First-principles data

the (101) CoNiSi$_4$ surface (space group P4/mmm, No. 123) (film 6.2 angstroms in thickness) was studied in WC (remark: doubtful), where its DOS within ~0.2 eV of E$_F$ equals 0.228 states/eV per atom.
NaTh$_3$ (space group Pm$\bar{3}$m, No. 221) was studied in DFT (PBEsol) (remark: doubtful), where its ⟨v$_F$⟩ equals 3.415 10⁵ m/s.
Within DFT (PBEsol), the (110) PtNiCuAl$_3$ surface (space group P4mm, No. 99) (film 8.4 angstroms in thickness) is found to have an E$_{surf}$ of 1.3 J m⁻².
A neutral vacancy on the silver sublattice (8-fold site) in BaAg$_5$ (space group P6/mmm, No. 191) (simulation box of 36 atoms) was studied in DFT (PBEsol), where its average outward displacement of the defect's nearest neighbors equals 0.013 Å and its greatest distance moved by any host atom equals 0.050 Å.
Fe2CoNi (space group P4/mmm) was studied in MACE-MPA-0 (machine-learned potential), where its bulk modulus K equals 156 GPa.
ordered W$_{0.5}$Mo$_{0.5}$N (space group R3, No. 146) was studied in r2SCAN meta-GGA, where its atomic volume equals 10 Å³ per atom.
Within DFT-LDA, rock-salt ScN (space group Fm-3m) is found to have an atomic volume of 11 Å³ per atom. When it is measured, the volume is 10.94 Å³/atom (diffraction).
A thin (100)-oriented layer of SnO$_2$ (approximately 12 Å thick, with Se on the outermost O sites) was studied in HSE06 hybrid DFT, where its calculated VBM–CBM gap equals 0.0 eV.
A 2D form of CdCl$_2$ (space group R$\bar{3}$m, No. 166) (number of layers: 1) was studied in r2SCAN meta-GGA, where its valence band maximum below the vacuum level equals 8.4 eV.
Co$_3$V$_2$Si$_4$ (space group P$\bar{3}$m1, No. 164) was studied in DFT (PBEsol), where its DOS within ~0.4 eV of E$_F$ equals 0.496 states/eV per atom.
Within DFT (PBEsol), substitutional copper on the ruthenium site in CoRu (space group P4/mmm, No. 123) (1 out of 16) is found to have an energy of substitution of 0.1 eV.
Within B3LYP, the (100) Cs$_2$TiBrICl$_4$ surface (space group I4mm, No. 107) (film 14.8 angstroms in thickness) is found to have an electron affinity χ of 4.2 eV.
Within DFT (PBE), the (11$\bar{2}$0) IrCoSi$_4$ surface (space group R$\bar{3}$m, No. 166) (film 5.8 angstroms in thickness) is found to have a DOS within ~0.2 eV of E$_F$ of 0.529 states/eV per atom.
Within PET-OMat-S (machine-learned potential), Mn$_3$Pt (space group P6$_3$/mmc, No. 194) is found to have an atomic volume of 12 Å³ per atom. Experimentally, Mn3Pt (Pm-3m) has a volume of 14.08 Å³/atom (diffraction).
Within DFT (PBEsol), the (110) surface of NaAgO (space group F-43m) (3.9 Å film) is found to have an E$_{surf}$ of 0.4 J m⁻².
A neutral Te vacancy in HgCdSeTe (space group R3m) (28-atom cell, from the pure elements) was studied in DFT (PBE), where its E$_f$ equals 1.4 eV.
Within TPSS, substitutional nitrogen on the oxygen site in Sr$_2$RuFeO$_6$ (space group Fm$\bar{3}$m, No. 225) (8.33% N substitution) (remark: not the ground state) is found to have a DOS within ~0.4 eV of E$_F$ of 0.337 states/eV per atom, a spin polarisation near the Fermi level of 4.24 %, a cell spin magnetic moment of 10.47 μ_B and a maximum local spin moment of 3.651 μ_B.
Within DFT-LDA, substitutional yttrium on the zirconium site in ZrPtS$_2$Se$_2$ (space group P3m1, No. 156) (1 out of 4) is found to have a DOS within ~0.4 eV of E$_F$ of 0.202 states/eV per atom.
Within DFT (PBE), In$_6$N$_5$P (space group P3m1, No. 156) is found to have an E$_{form}$ of 0.1 eV/atom.
Within DFT (PBEsol), the (010) AgBi$_2$S$_3$Br surface (space group P2$_1$/m, No. 11) (film 10.0 angstroms in thickness) is found to have an avg. NN distance r$_{NN}$ of 2.575 Å, a film thickness (nucleus to nucleus) of 8.817 Å and a minimum nearest-neighbour distance of 2.384 Å.
Substitutional manganese on the chromium site in L21 CrCo$_2$Si (1 out of 8) was studied in DFT (PBEsol), where its DOS within ~0.4 eV of E$_F$ equals 0.666 states/eV per atom, its spin polarisation near the Fermi level equals 70.06 %, its cell spin magnetic moment equals 33 μ_B and its maximum local spin moment equals 2.838 μ_B.
Within DFT (PBEsol), the (11$\bar{2}$0) IrCoNiSi$_6$ surface (space group P3m1, No. 156) (film 7.7 angstroms in thickness) is found to have an E$_{surf}$ of 1.6 J m⁻².
the (010) orthorhombic ZrRuP surface (film 7.7 angstroms in thickness) was studied in vdW-DF-C09 (remark: doubtful: it includes the strain energy of another functional's geometry), where its E$_{surf}$ equals 2.9 J m⁻².
4H-ZnSe was studied in PET-OMat-S (machine-learned potential), where its atomic volume equals 24 Å³ per atom. Experimentally, ZnSe (F-43m) has a volume of 22.55 Å³/atom (diffraction).
Within HSEsol, a 2D form of SnPtS$_4$ is found to have a valence band maximum below the vacuum level of 6.8 eV.
The (11-20) surface of In2AlPAs2 (space group P3m1) (4.2 Å film) was studied in PBEsol+D3 (remark: doubtful: it includes the strain energy of another functional's geometry), where its E$_{surf}$ equals 0.7 J m⁻².
the (11$\bar{2}$0) NiFe surface (space group P$\bar{6}$m2, No. 187) (film 6.2 angstroms in thickness) was studied in r2SCAN meta-GGA, where its electron work function equals 4.2 eV.
Ti$_8$C$_2$SeS (space group C222, No. 21) was studied in DFT-LDA, where its DOS within ~0.4 eV of E$_F$ equals 0.743 states/eV per atom and its formation energy referenced to the I$\bar{4}$m2 phases of Ti$_4$CS and Ti$_4$CSe equals -2.031 meV per atom.
the (110) ZnTe surface (film 10.9 angstroms in thickness) was studied in HSE06@PBE, where its electron affinity χ equals 3.3 eV. Measurements on ZnTe (zincblende, F-43m) find an electron affinity of 3.53 eV (300 K).
A sheet of InS (space group C2/m) (3 layers) was studied in PET-OMAD-S+D3(BJ) (machine-learned potential), where its cleavage energy E$_{cl}$ equals 0.9 J m⁻².
Within PBE+D3(BJ), substitutional iodine on the sulfur site in Pt$_2$STe$_2$Se (space group P3m1, No. 156) (1 out of 4) is found to have a DOS within ~0.4 eV of E$_F$ of 0.353 states/eV per atom.
A 2D form of GeBi$_2$Te$_4$ (space group R$\bar{3}$m, No. 166) (2L) was studied in DFT-LDA, where its valence band maximum below the vacuum level equals 5.1 eV.